When CuAlS2 (I-42d) is measured, the volume is 18.57 Å³/atom (diffraction). MACE-MPA-0 (machine-learned potential) gives CuAlS2 in R-3m a volume of 18.7 Å³ per atom.

LDA predicts that AlGa3P2Sb2 in C2 has a volume of 23.5 Å³ per atom.

As measured, ScNi5 (P6/mmm) has a volume of 12.34 Å³/atom (diffraction). PET-OMAD-S (machine-learned potential) gives intermetallic ScNi5 in F-43m a volume of 11.9 Å³ per atom.

In the lab, unstrained PtSi (Pnma) shows a volume of 14.95 Å³/atom (diffraction). MACE-MPA-0 (machine-learned potential) gives orthorhombic platinum monosilicide (+2% uniaxial deformation along [001]) a volume of 15.3 Å³ per atom.

BEEF-vdW predicts that intermetallic TaRu2Cu in Fm-3m has a volume of 14.6 Å³ per atom.

vdW-DF3-opt1 gives the cesium bismuth telluride CsBiTe2 in R3m a volume of 39.9 Å³ per atom.

r2SCAN predicts that BaSi6N8O in Imm2 (pressure: 9 GPa) has a volume of 11.4 Å³ per atom.

HSE06 predicts that the potassium tantalum bismuth oxide K2TaBiO6 in Fm-3m has a volume of 13.4 Å³ per atom.

r2SCAN predicts that the aluminum indium gallium arsenide Al2InGa2As5 in Cm (under biaxial strain of +2.4% in the (010) plane) has a volume of 24.7 Å³ per atom.

r2SCAN gives the barium calcium sulfide Ba2CaS3 in P-3m1 a volume of 29.6 Å³ per atom.

r2SCAN gives the tungsten tantalum nitride WTaN2 in P3m1 a volume of 12.5 Å³ per atom.

GFN1-xTB (tight binding) predicts that GeSi3 in Pmma has a volume of 22.5 Å³ per atom.

When Mg2GeO4 (Fd-3m) is measured, the volume is 10.01 Å³/atom (diffraction). SevenNet-l3i5 (machine-learned potential) predicts that Mg2GeO4 in Imma has a volume of 10.6 Å³ per atom.

HSE06 gives Ta4Nb3 in R-3m a volume of 18.0 Å³ per atom.

PBEsol gives Sn5GeSi3C in Cm (at 1.5 GPa) a volume of 24.1 Å³ per atom.

r2SCAN predicts that Cd2Hg2SeS2Te in Pm has a volume of 28.8 Å³ per atom.